crystal  symmetry  system  method  remark  result  lab value
monoclinic ordered NiGe0.5Si0.5  P21/m  -  DFT-LDA  -  atomic volume 12.1 A^3/atom  -
cubic NbAl12  Im-3  -  PET-OMat-S (machine-learned potential)  -  bulk modulus B0 80 GPa  -
trigonal HfSnSSe3  P3m1  -  r²SCAN+D3(BJ)  -  electron effective mass 0.41 m0  -
orthorhombic KLaRu2O6  Amm2  -  r2SCAN meta-GGA  -  softest optical mode frequency at q = 0 (negative if unstable) 107.3 cm-1  -
MnP-type PtGe  Pnma  -  PW91  -  mean density of states in a window of roughly ±0.4 eV centred on EF 0.290 states/eV per atom  -
orthorhombic Li2CrO4  Cmcm  -  DFT (PBE)  doubtful: it includes the strain energy of another functional's geometry  formation energy from the elements -1.99 eV/atom  Li2CrO4 (R-3): formation enthalpy -1389 kJ/mol, or -2.056 eV/atom (298.15 K, National Bureau of Standards evaluation of thermochemical measurements)
monoclinic ordered Sn0.25Ge0.75O2  P2  uniaxial strain ∥ [001]: +1%  r2SCAN meta-GGA  doubtful  orientationally averaged effective hole mass (harmonic average) 2.049 m0  -
orthorhombic AgNiCu2Al4  Pmmm  -  DFT (PBEsol)  -  density 6.241 g/cm3; average nearest-neighbor distance ⟨dNN⟩ 2.554 Å; a 3.020 Å; unit-cell edge length b 5.706 Å; c-axis lattice parameter 6.200 Å; mean Ag-site bond distance (CN = 14) 2.809 Å  -
orthorhombic MoPt2Si3  Pmc21  uniaxial strain ∥ [100]: +1%  r2SCAN meta-GGA  -  atomic volume 14.8 A^3/atom  unstrained MoPt2Si3 (Pmc21): volume 14.57 Å³/atom (293 K, diffraction)
α-CsPbI3  Pm-3m  -  AM05  -  formation energy from the elements -1.07 eV/atom  CsPbI3 (Pnma): formation enthalpy -538.9 kJ/mol (solution calorimetry in DMSO)
cubic Li2TlBiCl6  Fm-3m  -  SCAN  doubtful: it includes the strain energy of another functional's geometry  formation energy from the elements -1.12 eV/atom  -
trigonal LiInB2C2  P-3m1  -  DFT (PBE)  -  calculated VBM–CBM gap 0.00 eV  -
rhombohedral ordered HgSe0.25Te0.75  R3m  -  Stillinger-Weber (force field)  -  atomic volume 32.2 A^3/atom  -
orthorhombic NbSiCSn  Pmm2  -  DFT (PBE)  -  formation energy from the elements 0.55 eV/atom  -
trigonal Pt4CoAl3  P3m1  lattice parameters set to Rh4CoAl3 values  DFT (PBEsol)  -  mean density of states in a window of roughly ±0.2 eV centred on EF 0.642 states/eV per atom; near-EF spin polarization -23.90 %; maximum local spin moment 0.828 Bohr magnetons  -
cubic ordered In0.75Ga0.25P  P-43m  biaxial ε∥ = -2%, (001) plane  DFT (PBEsol)  -  electron effective mass 0.07 m0  -
trigonal C2Si  P3m1  -  GFN1-xTB (tight binding)  -  arithmetic mean of the Voigt and Reuss shear moduli 155.7 GPa; VRH-averaged elastic modulus E 388.0 GPa; c11 426.5 GPa; c12 137.7 GPa; c13 143.2 GPa; c33 621.2 GPa  -
hexagonal FeTe  P63/mmc  -  DFT (PBEsol)  -  mean density of states in a window of roughly ±0.2 eV centred on EF 0.835 states/eV per atom; ⟨vF⟩ 3.491 10⁵ m/s; near-EF spin polarization -9.18 %; maximum local spin moment 1.506 Bohr magnetons  FeTe (P4/nmm): ordered moment 2 μB (for Fe)
tetragonal LaMnPO  P4/nmm  at a pressure of 4 GPa  r2SCAN meta-GGA  -  maximum local spin moment 3.619 Bohr magnetons  LaMnPO (ZrCuSiAs type tetragonal, P4/nmm) at ambient pressure: ordered moment 3.28 μB (powder, for Mn, neutron diffraction)
hexagonal Co2PdNiAs2  P-62m  -  DFT (PBE)  -  atomic volume 13.1 A^3/atom  -
CuPt-ordered InP0.5As0.5  R3m  uniaxial strain ∥ [0001]: +1%  PBE0  -  calculated VBM–CBM gap 1.18 eV  -
InLi3S2  Cmme  -  SevenNet-l3i5 (machine-learned potential)  without LO-TO splitting  highest optical phonon frequency at Γ 522 cm-1  -
monoclinic Ga3Al3NAs5  Pm  -  PET-MAD-S 1.6 (machine-learned potential)  without LO-TO splitting  highest optical phonon frequency at Γ 610 cm-1  -
trigonal ordered SnS1.5Se0.5  P3m1  -  PBE+D3(BJ)  -  c33 31.50 GPa; c44 11.48 GPa; ν_VRH 0.241  -